Simulation summary

Crystal	Space group	Case	Theory	Remark	Result	expt.
PbSnO3	Amm2	-	PBE0	-	calculated E_g (direct) 4.295 eV	PbSnO3 (Fd-3m): band gap = 2.8 eV (powder, UV-vis diffuse reflectance)
SnSi4C3Ge2	No. 160	at 6 gigapascals	LDA	-	density of states within about 0.2 eV of the Fermi energy 0.136 states/eV per atom	-
GeO	-	sheet	WC	-	E_vac − E_VBM 5.58 eV	-
211 MAX phase vanadium aluminum carbide	-	-	BLYP	-	density of states within about 0.2 eV of the Fermi energy 0.633 states/eV per atom	-
PtCoNi6	No. 123	-	PBEsol	-	crystal density 11.40 g/cm³; nearest-neighbor distance averaged over all atoms 2.454 Å; lattice parameter a 3.542 Å; cell parameter along the c axis 7.037 Å; average nearest-neighbor distance at the 12-coordinate Pt site 2.540 Å	-
B5P2As2Sb	No. 119	-	PW91	-	CBM effective mass 0.35 m0	-
ordered CdSe0.5Te0.5	No. 160	+2% (0001) biaxial strain, out-of-plane dimension fixed	bond-order (force field)	-	lowest ω_opt(Γ) (< 0 if imaginary) 56.87 1/cm	-
BaSrHf2O6	No. 123	uniaxial [001] strain of +2%	GLLB-SC	-	calculated E_g (direct) 6.808 eV	-
Mn3SnN	No. 166	at 4 gigapascals	PET-OMat-S (machine-learned potential)	doubtful	atomic volume 11.8 A^3/atom	-
GaAlO3	No. 161	-	PET-OMat-S (machine-learned potential)	-	atomic volume 9.4 A^3/atom	-
ThVB4	No. 65	-	LAK	-	density of states within about 0.4 eV of the Fermi energy 0.242 states/eV per atom	-
CrMnB4	No. 47	lattice parameters set to NbMnB4 values	r²SCAN	-	magnetic moment 0.36 μ_B/atom	-